First-principles data

GGA-PBEsol predicts that Ge3Si3N8 (#5) (+1.6% uniaxial strain along [001]) has a cell parameter a of 9.414 Å, a unit-cell edge length b of 6.604 Å, a unit-cell parameter c of 6.682 Å, a density ρ of 4.691 g/cm³, a mean nearest-neighbor separation of 1.766 Å and a shortest Ge nearest-neighbour distance of 1.835 Å. GGA-PBEsol gives Cd2HgZnTe4 (#156) (P3m1 order with 10% unlike pairs) a volume per atom of 33 Å³ per atom. GGA-PBE predicts that CsLiSO (P3m1) has a CBM effective mass of 0.66 m_0. LAK gives corundum-type Mn2O3 (R-3c) a magnetic moment per atom of 0.0 μ_B/atom. r²SCAN gives AlGa2N3 (P3m1) an elastic stiffness coefficient c33 of 427.3 GPa, an elastic stiffness coefficient c44 of 100.3 GPa, a Hill-averaged Poisson ratio of 0.255, an empirical Vickers hardness estimate of 17.88 GPa, an aggregate compressional wave velocity V_P of 8.320 km s⁻¹ and a speed of sound (shear waves, polycrystal) of 4.773 km s⁻¹. HSE06@PBE predicts that a sheet of BiBr3 has a valence band maximum below the vacuum level of 7.7 eV. SevenNet-0 (machine-learned potential) predicts that SnMo3S8 (#44) (remark: doubtful: it includes the strain energy of another functional's geometry) has a formation energy from the elements of -0.6 eV atom⁻¹. PBE+D3(BJ) gives rock-salt LaS (Fm-3m) a volume per atom of 25 Å³ per atom. In experiments on it, the volume is 25.08 Å³/atom (diffraction). B3PW91 predicts that tetragonal barium titanium oxide (#99) has a computed min. direct gap of 3.878 eV. When it is measured, the smallest direct gap is 3.05 eV (298 K, optical absorption). MACE-MPA-0 (machine-learned potential) gives L21 AuAgZn2 a G_VRH of 18.63 GPa, a VRH Young's modulus of 52.69 GPa, an elastic stiffness coefficient c11 of 107.5 GPa, an elastic stiffness coefficient c12 of 100.1 GPa, an elastic stiffness coefficient c44 of 45.76 GPa and a Hill-averaged Poisson ratio of 0.414. GGA-PBEsol gives NaCl-type tin antimonide (+3% biaxial strain in the (001) plane, other dimensions held) a density of states N(E) averaged over approximately E_F ± 0.2 eV of 0.507 states/eV per atom, an average v_F of 12.39 10⁵ m/s, a strain energy of 21.66 meV per atom and an average in-plane normal stress (+ tensile, − compressive) of 4.016 GPa. PBE+D3(BJ) gives HfZr3Se8 (#164) (+1% biaxial strain in the (0001) plane) a strain energy of 1.949 meV per atom and an average in-plane normal stress (+ tensile, − compressive) of 1.305 GPa. rev-vdW-DF2 gives GeSn2C3 (#156) a density ρ of 6.272 g/cm³, a mean nearest-neighbor separation of 1.985 Å, a cell parameter a of 3.052 Å, a unit-cell parameter c of 11.36 Å and a mean first-shell distance at the Sn site of 2.174 Å. GGA-PBEsol predicts that rock-salt lead(II) telluride (#225) has a density ρ of 8.310 g/cm³, a mean nearest-neighbor separation of 3.222 Å, a cell parameter a of 6.444 Å and an average nearest-neighbor distance at the 6-coordinate Te site of 3.222 Å. Experiment gives it a density of 8.27 g/cm³ (halite type, X-ray density) and a = 6.46 Å (single crystal, 300 K). GGA-PBEsol gives RuWN2 (#166) a volume per atom of 10 Å³ per atom. PBE+U gives Eu2RuRhGe2 (#26) a magnetic moment per atom of 2.4 μ_B/atom.